| Crystal | Symmetry | Case | Theory | Remark | Result | expt. |
|---|---|---|---|---|---|---|
| ZrTi6Sb6(10-11) surface | P6/mmm, #191 | 4.3 Å film | vdW-DF2 | doubtful: it includes the strain energy of another functional's geometry | surface energy 0.58 J/m2 | - |
| TaTi2O6(11-20) surface | P-31m, #162 | 9.9 Å film | SevenNet-0 (machine-learned potential) | - | surface energy 0.81 J/m2 | - |
| BaPtTe | Cmcm | - | HSE06 | - | theoretical bandgap energy 0.00 eV | - |
| Mg8CuAuO10 | P4/m, #83 | - | PBEsol | - | average volume per atom 9.8 Å³/atom | - |
| Ag3SI | R3 | - | r2SCAN | - | a 6.918 Å; lattice parameter c 8.551 Å | a = 6.904, c = 8.456 Å (diffraction) |
| PbMn2O6 | P-31m, #162 | Mn-site vanadium, 1 in 6 | PBEsol | not the ground state | D(E) averaged from about 0.4 eV below to about 0.4 eV above EF 0.307 states/eV per atom; spin polarization near the Fermi level 42.20 %; net magnetic moment of the simulation cell (spin only) 13.87 μ_B; max. atomic spin moment ms 2.329 μ_B | - |
| Li2PtBr6 | P-31m, #162 | 2D form, 2 layers | HSE12s | - | theoretical minimum direct band gap 3.134 eV | - |
| RbKCa2Sb2 | P4mm, #99 | Rb-site Ba (Ba(Rb)), 1 in 4 | HSE06 | doubtful: it includes the strain energy of another functional's geometry | ΔE_sub 0.17 eV | - |
| Al2S3 | C2/m | neutral Al vacancy (6-fold site), 60-atom cell, Al-rich | HSE06 | doubtful: it includes the strain energy of another functional's geometry | energy of formation 7.05 eV | - |
| CuZnP2O7 | C2, #5 | O-site N (N(O)) (site 1 of 4), 1 in 28 | PBEsol+DMFT | - | largest lasting magnetic moment of any d shell in the paramagnetic regime 0.968 μ_B; max. instantaneous d moment 0.987 μ_B | - |
| TaVW4Mo2 | P-4m2 | Zr substituting for Ta, 1 in 4 | r²SCAN+SOC | - | ΔE_sub 0.83 eV | - |
| As2O3 | C2 | - | r²SCAN+D3(BJ) | - | average volume per atom 16.7 Å³/atom | As2O3 (P21/c): volume 16.25 Å³/atom (100 K, diffraction) |
| PdZrSb2(100) surface | P4/nmm, #129 | 8.5 Å film | HSE06 | - | theoretical bandgap energy 0.00 eV | - |
| WSn3S5Se3 | Cm, #8 | - | HSE06 | - | D(E) averaged from about 0.4 eV below to about 0.4 eV above EF 0.326 states/eV per atom | - |
| TaMo8 | I4/mmm | - | r2SCAN | - | average volume per atom 15.9 Å³/atom | - |
| TaNb3AsP3 | Cm | - | HSE06 | - | D(E) averaged from about 0.4 eV below to about 0.4 eV above EF 0.144 states/eV per atom | - |
| nickel metasilicate(001) surface | C2/c, #15 | 4.9 Å film | HSE06 | doubtful: the cells may differ in a second way, such as a distortion that only some of them made, so their differences needn't come from the stated change | electron affinity (EA) 3.99 eV | - |
| NiBiTe(11-20) surface | P3m1, #156 | 16.0 Å film | LDA | doubtful: it includes the strain energy of another functional's geometry | surface energy 0.85 J/m2 | - |
| pyrite-type SiN2(110) surface | - | 4.7 Å film | PBEsol | - | surface energy 4.63 J/m2 | - |
| D022 tantalum trialuminide | - | Al-site Re (Re(Al)) (site 1 of 2), 1 in 27 | PET-MAD-S 1.6 (machine-learned potential) | - | ΔE_sub 1.94 eV | - |
| FeSi2 | Cmce | Ir substituting for Si (site 2 of 2), 1 in 16 | r2SCAN | doubtful | a 9.931 Å; b 7.747 Å; lattice parameter c 7.814 Å; average nearest-neighbor distance at the 9-coordinate dopant site 2.494 Å; relative variation of the volume per atom 2.506 % | - |
| CoNi2Sn4 | R-3m, #166 | Ni-site Zn (Zn(Ni)), 1 in 8 | r2SCAN | - | ΔE_sub 0.63 eV | - |
| Ba4Pt8AsP3 | C222, #21 | - | HSE06 | - | formation energy -1.05 eV per atom | - |
| Sc4RhInGa2(10-10) surface | R-3m, #166 | 6.8 Å film | r2SCAN | - | surface energy 1.31 J/m2 | - |
| AgAu5In2 | C2, #5 | - | MACE-MPA-0 (machine-learned potential) | - | G_VRH 12.67 GPa; VRH-averaged elastic modulus E 36.49 GPa; highest Γ-point phonon frequency of the simulation cell 132.7 cm⁻¹; Poisson's ratio (Voigt–Reuss–Hill average) 0.440; polycrystalline P-wave velocity 2.856 km/s; transverse sound velocity vt of the polycrystalline aggregate 0.936 km/s | - |
| Mo2Ge3 | C2/m | (100) surface, 11.1 Å film | BEEF-vdW | - | theoretical bandgap energy 0.00 eV | - |
| MgSc2Co(110) surface | P4/mmm, #123 | 6.6 Å film | r2SCAN | doubtful | D(E) averaged from about 0.2 eV below to about 0.2 eV above EF 0.667 states/eV per atom | - |
| ZrTi3Pt4Si4 | Pm, #6 | neutral Ti monovacancy (V(Ti)) (site 2 of 3), 24-atom cell | r²SCAN+SOC | - | D(E) averaged from about 0.4 eV below to about 0.4 eV above EF 0.507 states/eV per atom | - |
| NbV2Ga2 | C2/m, #12 | neutral vanadium monovacancy (v(V)), 30-atom cell, from the pure elements | PET-OMat-S (machine-learned potential) | - | energy of formation 2.13 eV | - |
| B-niobium pentoxide | - | Nb-site Al (Al(Nb)), 1 in 8 | HSE06 | - | ΔE_sub 4.59 eV | - |
| ScZrIn(10-10) surface | P6_3/mmc, #194 | 8.6 Å film | r²SCAN+D3(BJ)-ATM | - | surface energy 1.61 J/m2 | - |
| Sr2Cu3Al6 | P31m, #157 | neutral antisite Al on the Cu sublattice (Al(Cu)), 33-atom cell | r²SCAN+rVV10 | - | D(E) averaged from about 0.4 eV below to about 0.4 eV above EF 0.398 states/eV per atom | - |